[HSE06] RbNbTeO6 (Imma): calculated Eg = 4.08 eV
[HSE06] Cs2TlBiO3 (P2_13): calculated Eg = 2.71 eV
[HSE06] NaZnP (P6_3/mmc): calculated Eg = 1.96 eV
[HSE06] Na2SiO3 (Cmc21): calculated Eg = 5.74 eV
[HSE06] AuPO3 (C2/c): calculated Eg = 2.58 eV
[HSE06] NbMoO4 (P2_1): calculated Eg = 1.28 eV
[HSE06] AgS3 (C2): calculated Eg = 1.76 eV
[HSE06] Cu4Ga3AlTe8 (C2): calculated Eg = 1.46 eV [expt.: CuAl0.25Ga0.75Te2 (alloy, I-42d): band gap = 1.34 eV (nanostructure)]